Simulation summary

[r2SCAN] FeAsO4 (space group C2): theoretical largest eigenvalue gap in the neighborhood of the Fermi level = 2.594 eV, theoretical occupied-unoccupied gap = 2.594 eV
[PBEsol] Cs2CdNiF6 (space group Fm-3m), neutral missing Cs atom, 30-site supercell (remark: not the ground state): theoretical largest eigenvalue gap in the neighborhood of the Fermi level = 0.979 eV, theoretical occupied-unoccupied gap = 0.000 eV
[MN15] wolframite-type MgMoO4 (space group P2/c), Cd atom occupying a Mo lattice site, on 1 of 4 sublattice sites: theoretical largest eigenvalue gap in the neighborhood of the Fermi level = 4.247 eV, theoretical occupied-unoccupied gap = 4.247 eV, net magnetic moment of the simulation cell (spin only) = 4 μB, largest local spin magnetic moment μ_spin = 0.749 μB [experiment: undoped MgMoO4 (C2/m): band gap 4.97 eV (single crystal, optical absorption edge)]
[r2SCAN] Cd2Zn3S5 (space group C2), Al substituting for Zn (site 2 of 2), 1 in 9: theoretical largest eigenvalue gap in the neighborhood of the Fermi level = 2.094 eV, theoretical occupied-unoccupied gap = 0.000 eV
[HSE06] Sr2OBr2 (space group Ibam): theoretical largest eigenvalue gap in the neighborhood of the Fermi level = 4.765 eV, theoretical occupied-unoccupied gap = 4.765 eV
[HISS] benitoite-type BaSi4O9, Be atom occupying a Si lattice site (4-fold site), on 1 of 8 sublattice sites: theoretical largest eigenvalue gap in the neighborhood of the Fermi level = 3.162 eV, theoretical occupied-unoccupied gap = 2.970 eV, net magnetic moment of the simulation cell (spin only) = 2 μB, largest local spin magnetic moment μ_spin = 0.748 μB
[r2SCAN] K2P3 (space group Fddd), neutral missing P atom (site 1 of 2), 40-site supercell: theoretical largest eigenvalue gap in the neighborhood of the Fermi level = 0.517 eV, theoretical occupied-unoccupied gap = 0.416 eV
[HISS] ordered SnGe1.5Si0.5N4 (space group R3m), neutral missing Ge atom, 28-site supercell: theoretical largest eigenvalue gap in the neighborhood of the Fermi level = 0.677 eV, theoretical occupied-unoccupied gap = 0.677 eV, net magnetic moment of the simulation cell (spin only) = 4 μB, largest local spin magnetic moment μ_spin = 0.664 μB